We ran r²SCAN on K$_{4}$Sn$_{9}$ [P2$_{1}$/c] and found that its mean atomic volume is 38.7 Å^3/atom. As measured, it has a volume of 37.56 Å³/atom (293 K, diffraction). When NiPd$_{2}$Pt [P4/mmm] is calculated with r²SCAN, the mean atoms-in-molecules (AIM) basin volume for Ni is 10.5 Å3, the mean atoms-in-molecules (AIM) basin volume for Pd is 14.5 Å3 and the mean atoms-in-molecules (AIM) basin volume for Pt is 16.5 Å3. We ran r²SCAN on TaPd$_{9}$Sn$_{2}$ [P4/mmm] and found that its mean atomic volume is 15.8 Å^3/atom. We ran r²SCAN on SrRhP [P213] and found that its mean atomic volume is 21.2 Å^3/atom. When Y$_{2}$CoGeO$_{6}$ [P2$_{1}$/c] is calculated with r2SCAN+U, the C11 is 297 GPa, the C12 is 140 GPa, the C13 is 128 GPa, the C22 is 304 GPa, the C23 is 150 GPa and the C33 is 273 GPa. We ran r²SCAN on Sc$_{3}$SnC [Pm-3m] and found that its compression modulus is 108 GPa. When Ag1 Cl6 Ir1 Tl2 [Fm3̄m] is calculated with r2SCAN+rVV10, the energy above hull (E$_{hull}$) is 18 meV per atom, the cohesive energy of the solid is 3.26 eV per atom, the crystal density is 6.25 g cm⁻³ and the formation energy E$_{f}$ calculated with spin–orbit coupling (SOC) is -0.898 eV per atom. When FeCoRhIr [Pmmm] is calculated with r²SCAN, the mean atomic volume is 13.0 Å^3/atom. When YMnCo$_{3}$B [P6/mmm] is calculated with r²SCAN, the V$_{zz}$ at the Mn nucleus is -4.24 ×10²¹ V/m², the Mn-site field-gradient asymmetry parameter is 0.00, the size of the Mn NMR quadrupolar coupling C$_{Q}$ is 33.8 MHz, the Mn NQR frequency ν$_{NQR}$ (highest line) is 10.2 MHz, the V$_{zz}$ at the Co nucleus is 4.28 ×10²¹ V/m² and the Co-site field-gradient asymmetry parameter is 0.05. We ran r²SCAN on Y3Mg2Ga [P-3m1] and found that its mean atoms-in-molecules (AIM) basin volume for Y is 21.0 Å3, its mean atoms-in-molecules (AIM) basin volume for Mg is 26.0 Å3 and its mean atoms-in-molecules (AIM) basin volume for Ga is 38.6 Å3. When Co$_{6}$AlGe [P4/mmm] is calculated with r²SCAN, the C11 is 189 GPa, the C12 is 142 GPa, the C13 is 147 GPa, the C33 is 206 GPa, the C44 is 130 GPa and the C66 is 132 GPa. We ran r²SCAN on RbSbB$_{2}$O$_{6}$ [Cc] and found that its average net Bader charge per Rb atom is 0.89 e, its average net Bader charge per Sb atom is 3.20 e, its average net Bader charge per B atom is 2.42 e and its average net Bader charge per O atom is -1.49 e. We ran r2SCAN with spin–orbit coupling on C$_{6}$H$_{16}$N$_{2}$O$_{7}$P$_{2}$Zn [P-1] and found that its valence-band spin splitting is 0.00 meV, its spin-splitting coefficient α$_{VB}$ is 0.00 eV Å, its conduction band spin-splitting energy is 0.00 meV and its spin-splitting coefficient α for conduction electrons is 0.00 eV Å. When La$_{5}$ZnGa$_{4}$ [P4/mmm] is calculated with r²SCAN, the real part ε$_{1}$ of the complex permittivity for 633 nm light is -2.5 and the dielectric loss factor ε″ at 633 nm wavelength is 24. When Fr3P2 [C2/c] is calculated with r2SCAN+rVV10, the mean atoms-in-molecules (AIM) basin volume for Fr is 41.9 Å3 and the mean atoms-in-molecules (AIM) basin volume for P is 36.5 Å3. When Fr2RbV3F12 [R-3] is calculated with r2SCAN+U, the first-neighbor distance r(V–F) is 1.88 Å, the first-neighbor distance r(Rb–F) is 2.77 Å and the first-neighbor distance r(Fr–F) is 3.03 Å.